Calculations on PbMgSeTe(112̄0) surface (space group R3m, #160) (6.4 Å thick) with DFT (PBE) yield a surface energy per unit area of 0.43 J m-2.
With DFT (PBE), we obtain for CaAg(001) surface (space group Cmcm, #63) (9.4 Å thick) a density of states within about 0.2 eV of the Fermi energy of 0.584 states/eV per atom.
Calculations on a neutral Li interstitial in YNbO4 (space group P21) (24-atom cell, from the pure elements) with SevenNet-l3i5 (machine-learned potential) yield a defect formation enthalpy ΔH_f of -0.55 eV.
Calculations on a thin (110)-oriented layer of InN (~8 Å thick, outermost In replaced by Ti) with RPBE yield a density of states within about 0.2 eV of the Fermi energy of 0.461 states/eV per atom, a spin polarization near E_F of 66.49 % and a maximum local spin moment of 0.412 Bohr magnetons.
Calculations on Sn₃Se₂Te(100) surface (space group Immm, #71) (4.4 Å thick) with DFT (PBEsol) (remark: doubtful: it includes the strain energy of another functional's geometry) yield a surface energy per unit area of 0.31 J m-2.
With r2SCAN meta-GGA, we obtain for nitrogen substituting for oxygen (N_O) in CuO (space group P4₂/mmc, #131) (6.25% N doping) a lattice parameter a of 2.895 angstrom, a lattice parameter c of 5.128 angstrom, a mean distance between the dopant and its 4 nearest neighbours of 1.899 angstrom and a relative change in mean atomic volume of -0.391 %.
Calculations on Ni₄GeSi₃ (space group Pm, #6) with DFT (PBE) yield a volume per atom of 12.6 Å^3/atom.
With DFT-LDA, we obtain for Ga₂Al₂GeO₈ (space group C2/m, #12) a calculated E_g^dir of 2.921 eV.
Calculations on Pb₂SnSe₂S (space group Fmm2, #42) with DFT (PBEsol) yield a mass per unit volume of 7.455 g cm⁻³, a mean nearest-neighbour (NN) spacing of 2.949 angstrom and a mean bond length at the S site for 6-fold coordination of 2.972 angstrom.
With r²SCAN+D3(BJ), we obtain for antimony substituting for vanadium (Sb_V) in MoVS₄ (space group P6̄m2, #187) (1 of 4 replaced) a substitution energy E_sub of 4.52 eV.
With DFT (PBE), we obtain for neutral copper at an interstitial site (Cuᵢ) in InAs (space group Imm2, #44) (32-atom supercell at +2.25% equibiaxial strain parallel to (110), As-rich growth conditions) (remark: doubtful) a defect formation enthalpy ΔH_f of 1.04 eV.
Calculations on a neutral molybdenum-on-nickel antisite (Mo_Ni) in Sr₂NiMoO₆ (space group I4/m, #87) (40-atom cell, μ_i = μ_i(pure element)) with DFT (PBEsol) yield a defect formation enthalpy ΔH_f of -2.02 eV.
Calculations on Y₃ThN₄ (space group Pm3̄m, #221) with r2SCAN meta-GGA yield a density of states within about 0.4 eV of the Fermi energy of 0.175 states/eV per atom, a highest Γ-point phonon frequency of the simulation cell of 412.6 1/cm and a mixing enthalpy with respect to Fm3̄m ThN and Fm3̄m YN of 3.793 meV per atom.
With r2SCAN meta-GGA, we obtain for a neutral single vacancy (V_Sn) in bct Sn (space group I4/mmm, #139) (32-atom cell, μ_i = μ_i(pure element)) (remark: doubtful: it includes the strain energy of another functional's geometry) a defect formation enthalpy ΔH_f of -0.09 eV. As measured, Sn (I41/amd) has a vacancy formation energy of 0.51 eV (single-vacancy assignment uncertain).
Calculations on Hf₃ZrN₄ (space group Pm3̄m, #221) with SevenNet-0 (machine-learned potential) yield a S-wave velocity of the polycrystalline material of 2.847 km s⁻¹ and a θ_D^el of 417.8 K.
With MACE-MPA-0 (machine-learned potential), we obtain for AgCrS₂ (space group R3m, #160) a volume per atom of 18.8 Å^3/atom. In experiments on AgCrS2 (R3m), the volume is 18.11 Å³/atom (diffraction).
Calculations on a neutral Nb vacancy in HfNbN2 (space group P3m1) (36-atom cell) with DFT (PBEsol) yield a mean outward relaxation of the nearest neighbours around the defect of 0.103 angstrom and a maximum host-atom displacement of 0.120 angstrom.
Calculations on the neutral gallium vacancy (V_Ga) (4-fold site) in Ga₄C (space group R3̄m, #166) (supercell of 30 atoms) with DFT (PBE) (remark: doubtful: a label or description may not fit the structure that was computed) yield a mean outward relaxation of the nearest neighbours around the defect of 0.350 angstrom.
Calculations on Ta₅VC₆(100) surface (space group C2/m, #12) (13.2 Å thick) with DFT (PBEsol) yield a density of states within about 0.2 eV of the Fermi energy of 0.313 states/eV per atom.
With DFT-LDA, we obtain for the (110) surface of rock-salt SrO (space group Fm-3m) (5.4 Å film) an ionisation energy of 3.13 eV.
Calculations on a thin (110)-oriented layer of CdSe (~9 Å thick, outermost Se replaced by S) with r²SCAN+D3(BJ) yield a calculated bandgap energy of 1.81 eV.
With MACE-MPA-0 (machine-learned potential), we obtain for Hf2TiSiO8 (space group I-4m2) a volume per atom of 11.7 Å^3/atom.
With rev-vdW-DF2, we obtain for YP(001) surface (space group Fm3̄m, #225) (11.2 Å thick) (remark: doubtful: it includes the strain energy of another functional's geometry) a surface energy per unit area of 0.96 J m-2.
Calculations on AgBiS₂(112̄0) surface (space group R3̄m, #166) (8.3 Å thick) with DFT (PBEsol) yield a conduction band minimum below the vacuum level of 3.52 eV.
With revTPSS, we obtain for hexagonal Na₃Sb(0001) surface (space group P6₃/mmc, #194) (14.2 Å thick) a conduction band minimum below the vacuum level of 2.03 eV. In the lab, Na3Sb (hexagonal, P63/mmc) shows an electron affinity of 2.5 eV (n-type).
Calculations on CsCl-type TiFe(110) surface (6.2 Å thick) with DFT (PBEsol) (remark: doubtful) yield a density of states within about 0.2 eV of the Fermi energy of 1.097 states/eV per atom.
With r2SCAN meta-GGA, we obtain for SnS₂ (space group Fd3̄m, #227) a Voigt–Reuss–Hill shear modulus of 29.76 GPa, a Young's modulus (Voigt–Reuss–Hill average) of 73.15 GPa, an elastic constant C11 of 71.98 GPa, an elastic constant C12 of 31.51 GPa, an elastic constant C44 of 38.54 GPa and a polycrystalline Poisson's ratio ν (Hill average) of 0.229.
With optB86b-vdW, we obtain for Zr4Nb2C3N3 (space group P-3m1) a density of states within about 0.4 eV of the Fermi energy of 0.298 states/eV per atom.
With DFT (PBE), we obtain for the (100) surface of PtPdGe2 (space group Pmn21) (5.5 Å film) a surface energy per unit area of 1.09 J m-2.
Calculations on the neutral beryllium vacancy (V_Be) in BeCo₂O₃ (space group Imm2, #44) (supercell of 30 atoms) with DFT (PBE) yield a net magnetic moment of the simulation cell (spin only) of 0.000 Bohr magnetons and a maximum local spin moment of 2.266 Bohr magnetons.
Calculations on CsGeBrI2 (space group Pmm2) with DFT (PBEsol) yield a lattice parameter a of 5.815 angstrom, a b-axis length of 8.074 angstrom and a lattice parameter c of 8.187 angstrom.
Calculations on a free-standing 2D crystal of CdCl2-type CoCl₂ (space group R3̄m, #166) (1 monolayer) with rev-vdW-DF2 yield a maximum local spin moment of 2.483 Bohr magnetons.